Task: estimate the HISS result for GeSi3C4 [P-4m2] (-1.5% uniaxial strain along [001]).
Answer: calculated smallest direct gap 2.765 eV

Task: estimate the rVV10+U+SOC result for CeSnO4 [P4/mmm, no. 123] (-4.5% biaxial (001) strain at constant perpendicular cell length).
Answer: calculated smallest direct gap 1.139 eV

Q: What does vdW-DF give for Cd3HgS3Te [R3m, no. 160]?
A: The calculated smallest direct gap is 0.297 eV.

Q: What does M06-HF give for Sc2InN3 [C2/m, no. 12]?
A: The calculated smallest direct gap is 7.943 eV.

Q: What does HSE03 give for LuTeCl [P4/nmm]?
A: The calculated smallest direct gap is 1.068 eV.

Q: What does HSE06 give for Pb3CdS2Se2 [R3m, no. 160] (-4.5% axial strain along [11-20] at fixed cross-section)?
A: The calculated smallest direct gap is 0.936 eV, the energy relative to the unstrained cell is 16.06 meV/atom and the uniaxial stress, positive in tension is -4.638 GPa.

Q: What does DD-RSH-CAM give for LiZn2AlO4 [I-42m, no. 121]?
A: The calculated smallest direct gap is 6.433 eV.

Q: What does HSE06 give for Zr2SnGeO8 [Cmmm]?
A: The calculated smallest direct gap is 3.466 eV.

Q: What does HSE06 give for Cs2Li3At5 [C2/m, no. 12] ((100) plane strained biaxially by +2.4%)?
A: The calculated smallest direct gap is 3.731 eV, the energy relative to the unstrained cell is 1.833 meV/atom and the mean in-plane stress, positive in tension is 0.297 GPa.

Task: estimate the r2SCAN result for AgPbTeF [P4/nmm, no. 129] (under an applied pressure of 1.5 GPa).
Answer: calculated smallest direct gap 1.755 eV

Task: estimate the HSEsol result for Cd2SSe [I-42d, no. 122].
Answer: calculated smallest direct gap 1.607 eV

Task: estimate the DD-r²SCANH result for Sn2S3Te [P-3m1, no. 164] ((0001) plane strained biaxially by -0.5%).
Answer: calculated smallest direct gap 1.389 eV

Task: estimate the SCAN result for BaAsBS4 [C2/m].
Answer: calculated smallest direct gap 2.483 eV

Q: What does r2SCAN give for CdAlPSe [R3m]?
A: The calculated smallest direct gap is 1.970 eV.

Task: estimate the RS-DDH result for CdZn4S5 [R3m, no. 160] (sheared by +5.4% between the [0001] and [11-20] axes).
Answer: calculated smallest direct gap 2.900 eV
In experiments on CdZn4S5 (alloy, F-43m), the band gap is 3.25 eV (film, 190 nm, optical absorption).

Q: What does PBEsol give for Na4BaSb2 [R-3m, no. 166]?
A: The calculated smallest direct gap is 0.837 eV.